Simulation summary

When Ca₃O₂CN₂ (No. 164) is calculated with a hybrid's calculation of manganese's light (HSE06 ΔSCF on r²SCAN+U's structure, scaled to measurement), the energy of Mn²⁺'s emission is 1.91 eV.
When HfSiSe (P4/nmm) is measured, the density is 8.65 g/cm³ (tetragonal, X-ray density). We ran r2SCAN on HfSiSe (No. 129) and found that its density is 8.20 g/cm³, its energy above competing phases is -36 meV/atom, its cohesive energy is 5.62 eV/atom and its states at Fermi level is 0.17 per eV per atom.